Simulation summary

vdW-DF3-opt1 gives BaGa2Se2Te2 (space group Cccm) a hole mass (harmonic mean over directions) of 0.648 m_e.

r²SCAN predicts that CaCdAl4 (space group F-43m) (remark: doubtful: two programs disagree under PBEsol) has an electron-phonon coupling constant λ of 0.870.

GGA-PBEsol predicts that cubic intermetallic VIr3 (space group Pm-3m) has a density of states within about 0.2 eV of the Fermi level of 0.563 states/eV per atom, a mean Fermi velocity of 4.709 10⁵ m/s, a Drude plasma energy (mean over directions) of 5.552 eV and a resistivity times mean free path, ρλ (mean over directions) of 10.36 10⁻¹⁶ Ω m².

WC predicts that Ba3P2Se8 (space group R-3m) (remark: doubtful: it includes the strain energy of another functional's geometry) has a formation energy of -1.0 eV per atom.

GGA-PBEsol gives hexagonal rubidium scandium telluride (RbScTe2) (space group P63/mmc) a volume of 33 Å³ per atom.

GGA-PBEsol gives WRu2Cu (space group P4/mmm) a resistivity times mean free path, ρλ (mean over directions) of 5.505 10⁻¹⁶ Ω m², a resistivity times mean free path, ρλ (in the basal plane) of 4.800 10⁻¹⁶ Ω m², a resistivity times mean free path, ρλ (along c) of 7.798 10⁻¹⁶ Ω m², a Poisson's ratio (Hill average) of 0.334, a longitudinal speed of sound in a polycrystal of 5.384 km/s and a transverse speed of sound in a polycrystal of 2.687 km/s.

GGA-PBEsol predicts that orthorhombic intermetallic Mo3Al (space group Immm) has a formation energy of -0.1 eV per atom.

GFN1-xTB (tight binding) predicts that wurtzite SiGe (space group P63mc) (+3.6% shear strain between [11-20] and [0001]) has an energy relative to the unstrained cell of 2.766 meV/atom and a shear stress of 1.062 GPa.

r²SCAN gives SnS2 (space group Pna21) a lattice constant a of 6.483 Å, a lattice constant b of 8.341 Å, a lattice constant c of 6.328 Å, a density of 3.549 g/cm³, a mean distance to the nearest neighbour of 2.405 Å and a mean distance from Sn to its 4 nearest neighbours of 2.411 Å. Experimentally, SnS2 (P-3m1) has a density of 4.5 g/cm³ (288 to 298 K).

r²SCAN predicts that Ta2Pd (space group P4/nmm) has a density of states within about 0.2 eV of the Fermi level of 0.787 states/eV per atom, a Drude plasma energy (mean over directions) of 5.157 eV, a Drude plasma energy (in the basal plane) of 5.665 eV, a Drude plasma energy (along c) of 3.949 eV, a resistivity times mean free path, ρλ (mean over directions) of 8.895 10⁻¹⁶ Ω m² and a resistivity times mean free path, ρλ (in the basal plane) of 7.451 10⁻¹⁶ Ω m².

SevenNet-0 (machine-learned potential) predicts that hexagonal intermetallic Mg2CoSn (space group P63/mmc) (-2% uniaxial strain along [11-20]) has a lowest optical phonon at the zone centre (negative if imaginary) of 78.48 cm⁻¹.

PET-MAD-S 1.6 (machine-learned potential) gives tetragonal HfZrGe2O8 (space group I-4m2) (+1.6% biaxial strain in the (100) plane) an energy relative to the unstrained cell of 8.876 meV/atom and a mean in-plane stress, positive in tension of 7.361 GPa.

SevenNet-l3i5 (machine-learned potential) predicts that BaLaCuS3 (space group Cmcm) has a formation energy of -1.7 eV per atom.

vdW-DF-cx gives tetragonal vanadium sulfide (V3S2) (space group I4/mmm) (at 6 GPa) a density of states within about 0.2 eV of the Fermi level of 0.648 states/eV per atom.

v2-sregTM gives orthorhombic chromium indium boride (Cr2InB2) (space group Cmmm) (+4.5% uniaxial strain along [010]) a calculated band gap of 0.0 eV.

r²SCAN gives rhombohedral Ra2LaSbO6 (space group R-3) (remark: doubtful) a mean electron effective mass of 0.38 electron masses.

r²SCAN predicts that rhombohedral CsNO3 (space group R32) has a volume of 23 Å³ per atom. When CsNO3 (P31) is measured, the volume is 17.70 Å³/atom (diffraction).

GGA-PBEsol predicts that monoclinic Ag2Al2TeSe3 (space group Pm) has a volume of 26 Å³ per atom.

GGA-PBEsol gives cubic intermetallic HfFeIrAl (space group F-43m) (remark: without LO-TO splitting) a highest zone-center phonon frequency of 296 cm⁻¹.

HSE gives tetragonal CaPd2GeSi (space group I4mm) a density of states within about 0.2 eV of the Fermi level of 0.436 states/eV per atom.

HSE gives chalcopyrite CuGaTe2 a calculated smallest direct gap of 1.322 eV. In the lab, CuGaTe2 (I-42d) shows a band gap of 1.2 eV.

r2SCAN+D3(BJ) predicts that Hf3AgGa2 (space group P4/mmm) has a density of states within about 0.2 eV of the Fermi level of 0.656 states/eV per atom.

DFT-LDA predicts that monoclinic intermetallic ZrCu2 (space group P21/m) (on the lattice of ZrGe2) has a density of states within about 0.2 eV of the Fermi level of 1.071 states/eV per atom.

r²SCAN gives Pb3S2Se (space group P4/mmm) a hole mass (harmonic mean over directions) of 0.137 m_e.